{"compound": "AlN5Sc4", "space_group": "#71", "method": "HSE03", "theoretical bandgap energy [eV]": 1.05}
{"compound": "NbZr(001) slab", "space_group": "#11", "system": "17.0 Å film", "method": "DFT (PBE)", "remark": "doubtful: it includes the strain energy of another functional's geometry", "γ_surf [J m-2]": 1.63}
{"compound": "sylvite (potassium chloride)", "system": "(110) face, 6.8 Å film", "method": "hybrid DFT (HSE06)", "theoretical lowest direct bandgap [eV]": 5.264, "measured": "bulk KCl (Fm-3m): band gap = 8.7 eV"}
{"compound": "Cu2Ni", "system": "(010) slab, about 11 Å thick, with Fe for the outermost Cu", "method": "WC", "work function φ [eV]": 4.43}
{"compound": "NbS7SeVW2", "space_group": "#6", "method": "LDA+SOC", "remark": "doubtful", "density of states within about 0.4 eV of the Fermi energy [states/eV per atom]": 0.459}
{"compound": "AlAsGa2Sb2(100) slab", "space_group": "#44", "system": "4.3 Å film", "method": "HSE06@PBE", "E_vac − E_CBM [eV]": 3.89}
{"compound": "copper chromium diselenide", "space_group": "#160", "method": "DFT (PBEsol)", "density of states within about 0.4 eV of the Fermi energy [states/eV per atom]": 0.238, "spin polarization near the Fermi level [%]": 59.80, "largest local spin magnetic moment μ_spin [Bohr magnetons]": 2.927}
{"compound": "In2SSe(100) slab", "space_group": "#31", "system": "8.2 Å film", "method": "DFT (PBEsol)", "E_vac − E_CBM [eV]": 4.46}
{"compound": "Heusler GeLiPd2(110) slab", "system": "6.4 Å film", "method": "DFT (r2SCAN)", "average distance from each atom to its closest neighbor [Å]": 2.531, "geometric slab thickness excluding atomic radii [Å]": 5.115, "minimum nearest-neighbour distance [Å]": 2.419}
{"compound": "Co6Ge6Zr", "space_group": "#191", "method": "r2SCAN+rVV10", "remark": "doubtful: it includes the strain energy of another functional's geometry", "formation energy from the elements [eV per atom]": -0.22}
{"compound": "AsB2Sb", "space_group": "#115", "system": "Ge substitutional on As (Ge_{As}), 10% Ge", "method": "DFT (PBE)", "lattice parameter a [Å]": 3.569, "lattice parameter c [Å]": 5.064, "⟨d⟩ from the doped site to its 4 NNs [Å]": 2.138, "ΔV/V (per-atom volumes) [%]": -0.042}
{"compound": "Al3Ga3La2Pd3Pt", "space_group": "#156", "method": "DFT (PBEsol)", "mean atomic volume [Å³/atom]": 18.1}
{"compound": "S3SeSn2", "space_group": "#44", "system": "Cl substitutional on S (Cl_{S}) (site 2 of 3), 1 in 12", "method": "DFT (PBEsol)", "energy of substitution [eV]": -0.56}
{"compound": "AlPdZn", "space_group": "#216", "method": "DFT (PBEsol)", "density of states within about 0.2 eV of the Fermi energy [states/eV per atom]": 0.404, "average Fermi velocity [10⁵ m/s]": 10.31}
{"compound": "Sn3SiGe", "space_group": "Pm", "method": "PET-OMat-S (machine-learned potential)", "bulk elastic modulus [GPa]": 44}
{"compound": "Al3GaP4", "space_group": "#215", "system": "neutral Al antisite on the P site (Al_{P}), 32-atom cell", "method": "DFT (PBEsol)", "theoretical energy of the lowest unoccupied state relative to the highest occupied state [eV]": 0.000}
{"compound": "Al4NiPt3", "space_group": "#146", "system": "neutral Ni vacancy (V_{Ni}), 32-atom cell", "method": "DFT (PBEsol)", "average displacement of first-nearest-neighbor atoms away from the defect site [Å]": -0.007, "maximum host-atom displacement Δr_max [Å]": 0.056}
{"compound": "silica", "system": "(110) slab, about 12 Å thick, with Se for the outermost O", "method": "DFT-LDA", "theoretical bandgap energy [eV]": 2.44}
{"compound": "LiHS", "space_group": "Ama2", "system": "Pb substituting for Li, 1 in 16", "method": "DFT-LDA", "remark": "doubtful: it includes the strain energy of another functional's geometry", "energy of substitution [eV]": 3.64}
{"compound": "L12 Pt3Sc", "system": "Li substitutional on Pt (Li_{Pt}), 4.17% Li", "method": "DFT (PBE)", "lattice parameter a [Å]": 4.002, "⟨d⟩ from the doped site to its 12 NNs [Å]": 2.808, "ΔV/V (per-atom volumes) [%]": -0.160}
{"compound": "MgO3Zn2", "space_group": "#186", "system": "neutral Zn vacancy (V_{Zn}) (site 1 of 2), 36-atom cell", "method": "AM05", "remark": "doubtful: the moment doesn't fit the electron count, so bands are partly filled on this k-mesh", "theoretical widest DOS gap near the Fermi level E_F [eV]": 1.268, "theoretical energy of the lowest unoccupied state relative to the highest occupied state [eV]": 0.000, "measured": "MgO3Zn2 (alloy, P63mc): band gap = 3.99 eV (film, optical transmission)"}
{"compound": "NiTi3", "space_group": "#221", "method": "DFT (PBE)", "volumetric mass density [g/cm3]": 5.513, "average distance from each atom to its closest neighbor [Å]": 2.783, "lattice parameter a [Å]": 3.935, "average distance from Ti to its 12 nearest neighbors [Å]": 2.783, "average distance from Ni to its 12 nearest neighbors [Å]": 2.783}
{"compound": "titanium orthosilicate(100) slab", "space_group": "#65", "system": "9.4 Å film", "method": "DFT (PBEsol)", "E_vac − E_CBM [eV]": 6.88}
{"compound": "yttrium orthoaluminate", "space_group": "#167", "method": "RPBE", "remark": "doubtful: it includes the strain energy of another functional's geometry", "formation energy from the elements [eV per atom]": -3.10, "measured": "YAlO3 (perovskite, Pnma): formation enthalpy = -1813.4 kJ/mol (298 K)"}